Q: What does PET-OMAD-S (machine-learned potential) give for cubic InSbTe2 (Fd-3m)?
A: The cell volume per atom is 30.6 Å³ per atom.

Q: What does PBEsol give for trigonal Al3PAsSb (P3m1)?
A: The cell volume per atom is 24.1 Å³ per atom.

Task: estimate the HISS+SOC result for monoclinic Sc-Pt-Zn compound Sc3Pt4Zn2 (C2/m).
Answer: cell volume per atom 16.8 Å³ per atom

In experiments on SiC (P3m1), the volume is 10.35 Å³/atom (diffraction).
Q: What does PET-OMat-S (machine-learned potential) give for 14H-SiC?
A: The cell volume per atom is 10.5 Å³ per atom.